First-principles data

Formula, Space group, System, Theory, Remark, Result, lab value
rutile magnesium fluoride, #136, -, vdW-DF-cx, -, elastic constant C33 191 GPa; elastic constant C44 52.0 GPa; elastic constant C66 91.6 GPa, "C33 = 201 GPa (single crystal), C44 = 55.2 GPa (single crystal, 298 K, ultrasonic pulse), C66 = 96 GPa (single crystal)"
monoclinic AlCl3 (aluminium chloride), #12, -, BEEF-vdW, -, formation energy -1.6 eV/atom, formation enthalpy = -704 kJ/mol (298 K)
TiAl3-type VPt3, -, -, DFT (LDA), -, formation energy -0.5 eV/atom, formation enthalpy = -110 kJ/mol (direct synthesis calorimetry at 1473 K)
hexagonal La2O3, P-3m1, -, revPBE+D3, -, formation energy -3.4 eV/atom, "formation enthalpy = -1790 kJ/mol (298 K, thermochemical tables)"
orthorhombic LiMnPO4 (LMP), #62, -, revPBE+D3, D3 may have made this false, spin moment of Mn 4.11 μB, "ordered moment = 5.2 μB (olivine, for Mn, neutron diffraction)"
orthorhombic Rb2CuCl4 (rubidium tetrachlorocuprate), #64, -, PBE+D3, -, elastic constant C33 26.4 GPa; elastic constant C44 12.9 GPa; elastic constant C66 4.3 GPa, -
rock-salt LiBr, Fm-3m, -, DFT-PBE, -, bulk modulus 26 GPa, "bulk modulus = 24.27 GPa (NaCl structure, Murnaghan fit to 45 kbar, piston displacement compression)"
rock salt chromium mononitride, -, -, MS2, in its own antiferromagnetic order, magnetic moment 0.0 μB/atom, -
monoclinic KB3O5 (potassium triborate), #14, -, revTPSS, -, formation energy -2.4 eV/atom, "K2B6O10 (phase not stated): formation enthalpy = -1107.4 kcal/mol, or -2.6679 eV/atom (polycrystal, 298 K, solution calorimetry)"
CaGa2O4, Pna21, -, B3LYP, -, electronic permittivity 3.11, -
orthorhombic BaHgS2, #26, -, vdW-DF3-opt2, -, formation energy -1.3 eV/atom, -
rutile zinc difluoride, #136, -, r2SCAN+D3, -, volume 11 Å³/atom, volume = 11.55 Å³/atom (diffraction)
HoRh, Pm-3m, -, r2SCAN0, -, volume 19 Å³/atom, volume = 19.44 Å³/atom (diffraction)
monoclinic samaria, -, -, B3LYP, 4f levels left out, calculated band gap 5.6 eV, "Sm2O3 (B-form, C2/m): optical gap = 5.04 eV (film, 298 K, UV absorption edge)"
α-chromium(III) oxide, -, at the r2SCAN-D3 optimized geometry, DFT-HSE06, on the structure from r²SCAN+D3, electronic permittivity 5.27, electronic permittivity = 6.5 (square of refractive index)
hexagonal PrNi5, #191, -, r2SCAN+D4, -, longitudinal speed of sound 5.34 km/s; transverse speed of sound 2.82 km/s; Debye temperature 391 K, Debye temperature = 230 K (hexagonal)
rhombohedral BiSbTeSe2, #160, crystal structure from r2SCAN with D4 dispersion, DFT-r2SCAN, "of the electrons alone, at long wavelengths", refractive index 4.50; birefringence 1.19, -
ZnAs, Pbca, -, PBE+D3, -, volume 19 Å³/atom, "volume = 19.49 Å³/atom (300 K, diffraction)"
chloropyromorphite (lead chlorophosphate), -, -, PBE+D3, -, volume 15 Å³/atom, volume = 15.09 Å³/atom (diffraction)
C14 LaOs2, -, -, HSE06+D3, -, formation energy 0.0 eV/atom, -
CdI2-type zirconium diselenide, -, -, DFT-PBE, -, lattice constant a 3.798 Å; lattice constant c 6.883 Å, "a = 3.771, c = 6.148 Å (CdI2 type)"
AgNbO3, Pbcm, -, vdW-DF3-opt2, -, lattice constant a 5.558 Å; lattice constant b 5.631 Å; lattice constant c 15.606 Å, "a = 5.546, b = 5.603, c = 15.636 Å (292 K, diffraction, on the paper's own axes)"
hexagonal Sc5Pb3, #193, -, RPBE, -, lattice constant a 8.647 Å; lattice constant c 6.270 Å, "a = 8.467, c = 6.158 Å (diffraction)"
B20 manganese monosilicide, -, -, rVV10, -, spin moment of Mn 0.97 μB, "ordered moment = 0.4 μB (cubic B20, for Mn, 0 K)"
trigonal Sr3Ga3TaSi2O14 (STGS), #150, -, HSE06+D3, "of the electrons alone, at long wavelengths", refractive index 1.77; birefringence 0.0517, -
pyrope (Mg3Al2Si3O12), -, -, vdW-DF2, -, lattice constant a 11.671 Å, a = 11.459 Å (pyrope)
rhombohedral RbClO3 (rubidium chlorate), #160, -, DFT-r2SCAN, -, cohesive energy 2.92 eV per atom, -
rock salt lead(II) telluride, #225, -, r2SCANh, -, volume 35 Å³/atom, volume = 33.60 Å³/atom (diffraction)
defect stannite HgIn2Te4, -, -, vdW-DF2, -, lattice constant a 6.514 Å; lattice constant c 13.321 Å, "a = 6.186, c = 12.37 Å (defect stannite)"
hcp erbium metal, -, -, vdW-DF3-opt2, -, elastic constant C33 95.4 GPa; elastic constant C44 29.3 GPa; elastic constant C66 29.7 GPa, "C33 = 84.7 GPa (295 K, measured values compiled by Hearmon), C44 = 27.4 GPa (hexagonal, single crystal, 298 K)"
fluorite-type AuIn2, -, -, revPBE+D3, -, elastic constant C33 88.6 GPa; elastic constant C44 22.1 GPa; elastic constant C66 22.1 GPa, -
aragonite CaCO3, Pnma, on the r2SCAN+D4 structure, DFT-r2SCAN, "of the electrons alone, at long wavelengths", refractive index 1.67; birefringence 0.159, "refractive index = 1.63 (aragonite, at 589 nm, single value), size of the birefringence = 0.155 (aragonite, at 589 nm)"